Simulation summary

formula; space group; system; theory; remark; result; measured
Hg2BiCl; R3m; at 0.5 GPa; LAK; -; density of states within about 0.2 eV of the Fermi level 0.192 states/eV per atom; -
Sr4As2O; I4/mmm; -; SevenNet-0 (machine-learned potential); -; "shear modulus (Hill average) 18.93 GPa; Young's modulus (Hill average) 49.29 GPa; elastic constant C11 75.69 GPa; elastic constant C12 23.96 GPa; elastic constant C13 25.17 GPa; elastic constant C33 73.55 GPa"; -
Li2RuAl; F-43m; -; DFT (PBE); without LO-TO splitting; top optical phonon 442 cm⁻¹; -
Ba3ZrTi2O9; P4mm; under biaxial strain of +2% in the (001) plane, other dimensions fixed; rigid-ion Morse (force field); doubtful; "energy relative to the unstrained cell 12.18 meV/atom; mean in-plane stress, positive in tension 6.803 GPa"; -
HfTiS4; P2/m; -; rev-vdW-DF2; -; volume 20.1 Å³ per atom; -
NaSrTa2O6; Cmmm; -2% isotropic strain within the (001) plane; LAK; -; "density of states within about 0.2 eV of the Fermi level 0.186 states/eV per atom; energy relative to the unstrained cell 9.507 meV/atom; mean in-plane stress, positive in tension -5.713 GPa"; -
In4GaSb3P2; Imm2; -; DFT (PBEsol); -; "lattice constant a 4.371 Å; lattice constant b 21.74 Å; lattice constant c 6.147 Å; density 5.436 g/cm³; mean distance to the nearest neighbour 2.563 Å"; -
Cr3SnO; P-4m2; -; DFT (r2SCAN); -; calculated band gap 0.00 eV; -
Ga4AlP5; I-4; -; PBE+D3; doubtful; mean electron mass 0.32 electron masses; -
Ti2VTa2C5; R-3m; +1.5% isotropic strain within the (0001) plane; DFT (PBE); -; volume 10.6 Å³ per atom; -
fluorite-type BaCl2; -; -; PET-OMAD-S+D3(BJ) (machine-learned potential); -; energy of formation -2.73 eV per atom; BaCl2 (Pnma): formation enthalpy -855 kJ/mol, or -2.954 eV/atom (298 K)
Mg3NiO4; Pm-3m; -; DFT (r2SCAN); -; net moment 0.00 μB per atom; -
Pb2TiSnO6; Fm-3m; +3% axial strain in the [001] direction; DFT (PBE); -; volume 13.4 Å³ per atom; -
Ga2PAs; Pmn21; -; PET-OMat-S (machine-learned potential); -; volume 22.3 Å³ per atom; -
CaMgV2P4; P4/mmm; -; MACE-MPA-0 (machine-learned potential); without LO-TO splitting; top optical phonon 429 cm⁻¹; -
Cu2InGaO4; P-3m1; -; DFT (PBE); -; "shear modulus (Hill average) 41.68 GPa; Young's modulus (Hill average) 113.0 GPa; elastic constant C11 171.5 GPa; elastic constant C12 78.09 GPa; elastic constant C13 94.98 GPa"; -
Zn2InGaO5; P63/mmc; +3% isotropic strain within the (0001) plane; HSE06@PBE; -; calculated band gap 2.77 eV; unstrained Zn2InGaO5 (P63/mmc): band gap 3.23 eV (powder, optical gap)
Co2Ni3Si10; Immm; -; DFT (PBEsol); -; energy of formation -0.54 eV per atom; -
TiSiO4; P63mc; -; DFT (PBEsol); -; volume 20.8 Å³ per atom; -
ScYO3; P3m1; -; PBE0; -; calculated band gap 6.13 eV; ScYO3 (phase not stated): band gap 5.8 eV (film, co-sputtered on Ge)
Co4NiSi10; C2/m; -2.4% axial strain in the [010] direction; DFT (r2SCAN); -; volume 12.5 Å³ per atom; -
ScAl3O6; Cm; +1.2% isotropic strain within the (100) plane; WC; -; "energy relative to the unstrained cell 2.607 meV/atom; mean in-plane stress, positive in tension 3.361 GPa"; -
CaCo2Ge2; I4/mmm; fixed CaPd2Ge2 cell; DFT (r2SCAN); -; calculated band gap 0.00 eV; -
Ga2Al2P3As; Amm2; -; GW (G0W0 from PBEsol); -; calculated smallest direct gap 2.153 eV; -
CrSe2; P-3m1; +1.5% isotropic strain within the (0001) plane; rev-vdW-DF2; -; "density of states within about 0.2 eV of the Fermi level 0.586 states/eV per atom; mean Fermi velocity 3.790 10⁵ m/s; spin polarisation near the Fermi level 68.55 %; largest spin moment on one atom 2.516 μB; energy relative to the unstrained cell 3.410 meV/atom; mean in-plane stress, positive in tension 1.776 GPa"; -
ScIn2Al2N5; C2/m; -; PET-OMat-S (machine-learned potential); -; "shear modulus (Hill average) 115.2 GPa; Young's modulus (Hill average) 287.7 GPa; Poisson's ratio (Hill average) 0.249; longitudinal speed of sound in a polycrystal 7.555 km/s; transverse speed of sound in a polycrystal 4.366 km/s; elastic Debye temperature 649.7 K"; -
MnAu; Pm-3m; -; DFT-LDA; not the ground state; volume 15.1 Å³ per atom; -
LiY3Pd2Mg2; R-3m; -; DFT (PBE); -; volume 23.9 Å³ per atom; -
CrPO5; P4/n; -; MACE-MPA-0 (machine-learned potential); doubtful: it relaxed to a cell whose proportions differ from the given one's by over 8%; volume 14.1 Å³ per atom; -
ScNi2; Fd-3m; -; DFT (r2SCAN); -; density of states within about 0.2 eV of the Fermi level 0.678 states/eV per atom; -
cubic SrTiO3; Pm-3m; +2.4% uniaxial deformation along [111], cell otherwise fixed; SevenNet-l3i5+D3(BJ) (machine-learned potential); -; "energy relative to the unstrained cell 6.407 meV/atom; uniaxial stress, positive in tension 6.973 GPa"; -
Sc2ReO5; P4/n; -; r2SCAN+D3(BJ); -; energy of formation -2.92 eV per atom; -